Computed values

| crystal | symmetry | case | functional | remark | result | experiment |
|---|---|---|---|---|---|---|
| Li2O | Pnma | +3% biaxial strain in the (100) plane, other dimensions held | r²SCAN | - | hole conductivity effective mass (directional harmonic mean) 1.578 m_0 | - |
| In2Se3 | R-3m, rhombohedral | at 2 GPa | DFT-LDA | - | atomic volume 23.2 A^3/atom | In2Se3 (R-3m) at ambient pressure: volume 27.85 Å³/atom (diffraction) |
| Al3Ga2P2As3 | Cm | - | B1WC | - | computed band gap 2.18 eV | - |
| C8H6Se2 | P21/c, monoclinic | at 2 GPa | GLLB-SC | doubtful | CBM effective mass 2.14 m_0 | - |